NbVS4 [P-6m2]
functional: DFT-LDA
atomic volume: 17 Å³/atom

magnesium germanium nitride [R-3m, no. 166], +2% biaxial strain parallel to (0001)
functional: DFT (PBEsol)
minimum optical phonon frequency ω_min at the Γ point (imaginary modes negative): 200.1 cm^-1
relative permittivity εr (electronic contribution, averaged over directions): 6.632
polarization-averaged long-wavelength refractive index: 2.575
linear birefringence (e-ray index minus o-ray index): -0.247

niobium(IV) carbide [P6₃/mmc, no. 194]
functional: DFT (PBEsol)
bulk modulus B: 291 GPa
lab value: NbC (Fm-3m): bulk modulus = 296 GPa

InAlPAs [R3m, no. 160], -1% biaxial strain parallel to (0001)
functional: DFT (PBEsol)
remark: doubtful
CBM effective mass: 0.08 m_e

Na2TaNbO6 [R-3], -3% uniaxial strain along [0001]
functional: DFT-LDA
atomic volume: 11 Å³/atom

TiSnS₄ [Cm, no. 8], -2% biaxial strain parallel to (100)
functional: r2SCAN+D3(BJ)
atomic volume: 21 Å³/atom

ordered Nb₀.₅Ta₀.₅C [P4/mmm, no. 123]
functional: DFT (PBE)
atomic volume: 11 Å³/atom

Ga5AlN6 [Cm], -1.5% biaxial strain in the (001) plane
functional: GFN1-xTB (tight binding)
E_strain: 3.199 meV atom⁻¹
average in-plane stress (σxx + σyy)/2 (tensile > 0): -2.701 GPa

rock-salt stannous sulfide [Fm-3m, no. 225]
functional: DFT (PBEsol)
polycrystalline shear modulus in the Voigt-Reuss-Hill approximation: 33.76 GPa
polycrystalline Young's modulus (Hill): 85.46 GPa
elastic constant C11: 155.2 GPa
elastic constant C12: 13.67 GPa
elastic constant C44: 19.53 GPa
Poisson's ratio from the Hill-averaged bulk and shear moduli: 0.266
lab value: SnS (Pnma): shear modulus = 23.11 GPa (polycrystal, 97% dense, ultrasonic speeds), Young's modulus = 39.6 GPa (ultrasonic pulse echo), Poisson's ratio = 0.37 (ultrasonic pulse echo)

Mg2GeZnS4 [P4mm]
functional: r2SCAN meta-GGA
atomic volume: 18 Å³/atom

MnFeCo₃Ni₃ [R-3m, no. 166], +1.5% biaxial strain parallel to (0001)
functional: MACE-MPA-0 (machine-learned potential)
atomic volume: 12 Å³/atom

CoNi₂Si₆ [Immm, no. 71], +2.25% biaxial strain parallel to (001)
functional: DFT (PBEsol)
cell parameter a: 3.864 Å
b: 5.470 Å
cell length c: 11.15 Å
D_calc: 4.859 g/cc
mean distance to the closest neighbouring atom: 2.316 Å
distance from silicon to the closest atom in its first coordination shell: 2.303 Å

Sn3Si3C2 [P3m1], on the lattice of Ge3Si3C2
functional: DFT-LDA
mean distance to the closest neighbouring atom: 2.160 Å
mean first-shell distance ⟨R⟩ for the Sn site: 2.277 Å

PdAuAl₄ [R-3m, no. 166], pressure: 2.5 GPa
functional: DFT (PBE)
atomic volume: 18 Å³/atom

La₂AlGaO₆ [R-3, no. 148], pressure: 20 GPa
functional: DFT (PBE)
remark: doubtful
harmonic average of the effective mass of holes over crystal directions: 1.186 m_e

CsCl-type caesium iodide [Pm-3m, no. 221], -1.2% biaxial strain parallel to (110)
functional: HSE06@PBE
calculated bandgap: 4.6 eV
lab value: CsI (B2 (CsCl type), Pm-3m): band gap = 6.4 eV (at zero pressure)

Cu₃TaAs₂I₂ [Cmm2, no. 35], +0.75% biaxial strain parallel to (010)
functional: HSE06 hybrid DFT
calculated bandgap: 1.1 eV

ordered SnS₀.₅Se₀.₅ [Pmn2₁, no. 31]
functional: DFT (PBE)
calculated lowest direct bandgap: 0.797 eV

Na3LiFe4S8 [P1]
functional: DFT (PBEsol)
remark: doubtful: it includes the strain energy of another functional's geometry
formation energy per atom: -0.7 eV/atom

zinc-blende AlP [F-43m], on the lattice of GaP
functional: HSE06+D3(BJ)
calculated bandgap: 2.3 eV
lab value: unstrained AlP (F-43m): band gap = 2.45 eV (300 K, indirect absorption edge)

CuAlI4, sheet, -0.5% biaxial strain in its plane
functional: DFT (PBE)
ionisation energy: 4.7 eV

Pb3Si7 [I-4m2]
functional: optB88-vdW
remark: doubtful: it includes the strain energy of another functional's geometry
formation energy per atom: 0.2 eV/atom

HfVO₄ [P4/mmm, no. 123], pressure: 3 GPa
functional: DFT (PBEsol)
calculated bandgap: 0.0 eV

ordered Ge₁.₅Si₁.₅N₄ [C2, no. 5], -1% strain applied along the [001] axis
functional: HSE06@PBE
calculated bandgap: 4.5 eV

Ge6SeTe5 [Cm]
functional: r2SCAN meta-GGA
distance from germanium to the closest atom in its first coordination shell: 2.598 Å
longest Ge–X distance (X = first-shell neighbor): 3.327 Å

TaGeC2 [P63mc]
functional: PET-MAD-S 1.6 (machine-learned potential)
polycrystalline shear modulus in the Voigt-Reuss-Hill approximation: 84.76 GPa
polycrystalline Young's modulus (Hill): 220.3 GPa
elastic constant C11: 323.0 GPa
elastic constant C12: 83.86 GPa
elastic constant C13: 136.1 GPa
elastic constant C33: 290.1 GPa

ordered Mg₀.₅Zn₀.₅Se [P6₃mc, no. 186]
functional: MACE-MPA-0+D3(BJ) (machine-learned potential)
polycrystalline shear modulus in the Voigt-Reuss-Hill approximation: 19.82 GPa
polycrystalline Young's modulus (Hill): 53.18 GPa
elastic constant C11: 86.14 GPa
elastic constant C12: 46.43 GPa
elastic constant C13: 36.53 GPa
elastic constant C33: 92.88 GPa

Au2Bi [P63/mmc]
functional: r2SCAN meta-GGA
electronic density of states near the Fermi level (within about 0.2 eV): 0.334 states/eV per atom

NbW [Cmmm, no. 65], pressure: 9 GPa
functional: PET-OMat-S (machine-learned potential)
remark: without LO-TO splitting
maximum zone-center phonon frequency (no LO-TO splitting): 239 cm^-1

MoCo₂Ni [Pmm2, no. 25], lattice fixed to that of MnCo₂Ni
functional: RPBE
net spin moment: 0.5 μ_B/atom

SnPbSi [C2/m, no. 12]
functional: LAK
remark: doubtful: it includes the strain energy of another functional's geometry
formation energy per atom: 0.4 eV/atom

SmNiFeSn₂ [I-4m2, no. 119]
functional: MACE-MPA-0 (machine-learned potential)
atomic volume: 21 Å³/atom